Simulation summary

Formula, Space group, measured, Functional, r2SCAN volume at 300 K including vibrational effects [A^3/atom]
Ni3InN, Pm-3m, -, "r2SCAN, at 300 K with vibrations", 11.45
YAB (YAl3(BO3)4), R32, volume = 9.03 Å³/atom (diffraction), "r2SCAN, at 300 K with vibrations", 9.08
Zn5Al, "Cmmm, #65", -, "r2SCAN, at 300 K with vibrations", 15.08
Mg2Pd5CdPb2, R3m, -, "r2SCAN, at 300 K with vibrations", 17.95